Computed values

| Formula | Space group | Case | Theory | Remark | Result | experimental value |
|---|---|---|---|---|---|---|
| BeCu2SiSe4 | Amm2 | - | BEEF-vdW | - | N(E) within ~0.4 eV of E_F 0.244 states/eV per atom; relative energy E_rel (reference: I-42m ordering) 35.75 meV/atom | - |
| Fe2Ga2O5 | P-3m1, #164 | FM ordering | r²SCAN-L | - | N(E) within ~0.4 eV of E_F 0.333 states/eV per atom; spin polarization near E_F -89.15 %; largest atomic spin magnetic moment 3.659 μ_B | - |
| Hf4CN2 | P1, #1 | - | hybrid DFT (HSE06) | - | N(E) within ~0.4 eV of E_F 0.230 states/eV per atom | - |
| CsUTiTe5 | Pmma, #51 | +2.4% equibiaxial strain in (001), other strain components zero | DFT (r2SCAN) | - | N(E) within ~0.4 eV of E_F 0.530 states/eV per atom; spin polarization near E_F 45.60 %; largest atomic spin magnetic moment 2.282 μ_B; ⟨σ_∥⟩ (tension positive) 1.140 GPa | - |
| Ge5Si4C3 | Pm, #6 | under +1.8% shear between [001] and [010] | vdW-DF2 | - | N(E) within ~0.4 eV of E_F 0.065 states/eV per atom | - |
| HfTa2TiO8 | P2/m | - | DFT (r2SCAN) | - | N(E) within ~0.4 eV of E_F 0.289 states/eV per atom; spin polarization near E_F 69.93 %; largest atomic spin magnetic moment 0.928 μ_B | - |
| Sn3Si3C4Ge2 | Cm, #8 | (001)-plane biaxial strain: -0.8% | DFT (PBEsol) | - | N(E) within ~0.4 eV of E_F 0.192 states/eV per atom; energy relative to the unstrained structure 1.383 meV/atom; ⟨σ_∥⟩ (tension positive) -1.580 GPa | - |
| Fe5Co6In | Immm | -1.6% biaxial strain in the (001) plane | BEEF-vdW | - | N(E) within ~0.4 eV of E_F 0.786 states/eV per atom; spin polarization near E_F -60.16 %; largest atomic spin magnetic moment 2.756 μ_B | - |
| Ni5RuAl6 | Cmmm | - | DFT (PBEsol) | - | N(E) within ~0.4 eV of E_F 0.470 states/eV per atom; Voigt–Reuss–Hill shear modulus 60.53 GPa; Young's modulus E in the Hill approximation 163.3 GPa; VRH Poisson's ratio 0.349; isotropic aggregate V_P 6.372 km s⁻¹; transverse acoustic velocity v_T in polycrystalline form 3.071 km s⁻¹ | - |
| LaCu3O4 | Pm-3n | at 4 GPa | r²SCAN+D3(BJ)-ATM | - | N(E) within ~0.4 eV of E_F 0.395 states/eV per atom | - |
| Ag2CoGeSe4 | Pmn21, #31 | parallel magnetic moments | DFT (PBEsol) | - | N(E) within ~0.4 eV of E_F 0.501 states/eV per atom; spin polarization near E_F -43.50 %; largest atomic spin magnetic moment 1.864 μ_B | - |
| ZrCoSi | Pnma, #62 | - | DFT (LDA) | - | N(E) within ~0.4 eV of E_F 0.716 states/eV per atom | - |
| NaLaNiCuAs2 | P-6m2, #187 | +1.6% equibiaxial strain in (0001), other strain components zero | DFT (LDA) | - | N(E) within ~0.4 eV of E_F 0.580 states/eV per atom | - |
| TaPt4Se10 | C2/m, #12 | - | r²SCAN+rVV10 | - | N(E) within ~0.4 eV of E_F 0.343 states/eV per atom | - |
| NiWSe4 | P2/c, #13 | - | HISS | - | N(E) within ~0.4 eV of E_F 0.425 states/eV per atom | - |
| Sn2WMoSe8 | P3m1, #156 | under +6.75% shear between [0001] and [1-100] | r²SCAN+rVV10 | - | N(E) within ~0.4 eV of E_F 0.229 states/eV per atom | - |
| Magnéli phase V9O17 | - | (001)-plane biaxial strain: +0.75% | r²SCAN-L | doubtful: the cells may differ in a second way, such as a distortion that only some of them made, so their differences needn't come from the stated change | N(E) within ~0.4 eV of E_F 0.468 states/eV per atom; largest atomic spin magnetic moment 1.411 μ_B | - |
| Ag6SeO6 | R-3, #148 | - | DFT (PBEsol) | - | N(E) within ~0.4 eV of E_F 0.225 states/eV per atom | - |
| MnFeCo4Ga2 | R3m | +2.4% biaxial strain in the (11-20) plane | DFT (PBEsol) | - | N(E) within ~0.4 eV of E_F 0.619 states/eV per atom; spin polarization near E_F 22.55 %; largest atomic spin magnetic moment 2.844 μ_B; energy relative to the unstrained structure 15.41 meV/atom; ⟨σ_∥⟩ (tension positive) 8.651 GPa | - |
| TaNbVWTe8 | Cm, #8 | - | DFT (r2SCAN) | - | N(E) within ~0.4 eV of E_F 0.393 states/eV per atom; spin polarization near E_F -5.18 %; largest atomic spin magnetic moment 1.612 μ_B | - |
| C14 Laves phase URe2 | - | uniaxial strain ε = +3% along [0001] | r²SCAN+SOC | - | N(E) within ~0.4 eV of E_F 1.676 states/eV per atom | - |
| Sr2CoO3Cl | P4/nmm, #129 | FM ordering | DFT (r2SCAN) | doubtful: the run may have ended in a false, metastable or unconverged electronic or spin state | N(E) within ~0.4 eV of E_F 0.446 states/eV per atom; spin polarization near E_F -70.82 %; largest atomic spin magnetic moment 2.517 μ_B | Sr2CoO3Cl (P4/nmm): ordered moment = 2.82 μB (for Co, 3 K, neutron powder diffraction) |
| Ti7P3 | P63mc, #186 | same cell size and shape as Sc7P3 | HSEsol | - | N(E) within ~0.4 eV of E_F 0.868 states/eV per atom | - |
| Sn3Si5C6Ge2 | P3m1 | +1.6% biaxial strain in the (0001) plane | vdW-DF-cx | - | N(E) within ~0.4 eV of E_F 0.119 states/eV per atom | - |